Task: estimate the PBEsol result for Al substituting for Ni (site 3 of 5) in SrLaNi10 [Pmmm] (1 in 20).
Answer: lattice constant a 3.890 Å, lattice constant b 4.985 Å, lattice constant c 8.611 Å, mean distance from the doped site to its 6 nearest neighbours 2.432 Å and change in volume per atom 1.235 %

Task: estimate the r2SCAN result for an Ir_Ti center (6-fold site) in epsilon-titanium monoxide (1 in 18).
Answer: lattice constant a 5.006 Å, lattice constant c 2.886 Å and change in volume per atom 1.787 %

Task: estimate the r2SCAN result for Al₆BAs₇ [R3m, rhombohedral].
Answer: lattice constant a 3.937 Å and lattice constant c 67.77 Å

Task: estimate the r2SCAN result for an In_Si center in A15 trichromium silicide (1 in 8).
Answer: lattice constant a 4.509 Å, mean distance from the doped site to its 12 nearest neighbours 2.617 Å and change in volume per atom 2.491 %

Task: estimate the r2SCAN result for Ca2TaPt3Si4 [C222].
Answer: lattice constant a 5.816 Å, lattice constant b 5.820 Å and lattice constant c 10.57 Å

Task: estimate the r2SCAN result for a Mg_Na center in NaSeAsS [Cc, monoclinic] (1 in 8).
Answer: lattice constant a 12.82 Å, lattice constant b 5.714 Å, lattice constant c 5.652 Å, mean distance from the doped site to its 6 nearest neighbours 2.731 Å and change in volume per atom -4.567 %

Q: What does r2SCAN give for SRO [I4/mcm, tetragonal]?
A: The lattice constant a is 5.515 Å and the lattice constant c is 7.976 Å.

Q: What does HSE06 give for a Hg_Al center (site 2 of 4) in kyanite (Al₂SiO₅) (1 in 8)?
A: The lattice constant a is 5.722 Å, the lattice constant b is 7.262 Å, the lattice constant c is 7.909 Å, the mean distance from the doped site to its 6 nearest neighbours is 2.178 Å and the change in volume per atom is 5.478 %.

Task: estimate the r2SCAN result for a Pt_Ir center in Mg₃Ir₃ZnGa₂ [P6̄2m, hexagonal] (1 in 9).
Answer: lattice constant a 7.313 Å, lattice constant c 2.872 Å, mean distance from the doped site to its 13 nearest neighbours 2.819 Å and change in volume per atom 0.503 %

Task: estimate the r2SCAN result for Sc2Pd2Pb [P4/mbm].
Answer: lattice constant a 7.642 Å and lattice constant c 3.340 Å

Q: What does r2SCAN give for LaNiGa3 [I4mm]?
A: The lattice constant a is 4.286 Å and the lattice constant c is 10.20 Å.

Task: estimate the PBEsol result for a Mn_Cu center in Co₄NiCu [P6̄, hexagonal] (1 in 6).
Answer: lattice constant a 4.265 Å, lattice constant c 4.022 Å, mean distance from the doped site to its 12 nearest neighbours 2.463 Å and change in volume per atom 0.323 %

Q: What does PBEsol give for ErPt₂ Laves phase (remark: not the ground state)?
A: The lattice constant a is 7.581 Å.
In experiments on it, a = 7.575 Å (diffraction).

Q: What does r2SCAN give for CaMo₆Te₆ [P6̄, hexagonal]?
A: The lattice constant a is 9.235 Å and the lattice constant c is 4.589 Å.

Task: estimate the r2SCAN result for a Cd_Al center in Fe₃Co₄Al [P4/mmm, tetragonal] (1 in 4).
Answer: lattice constant a 4.025 Å, lattice constant c 5.727 Å, mean distance from the doped site to its 8 nearest neighbours 2.558 Å and change in volume per atom 1.423 %

Q: What does r2SCAN give for a La_Yb center in Yb₄Os₇Ge₆ [Im3̄m, cubic] (1 in 8)?
A: The lattice constant a is 8.308 Å and the change in volume per atom is 1.442 %.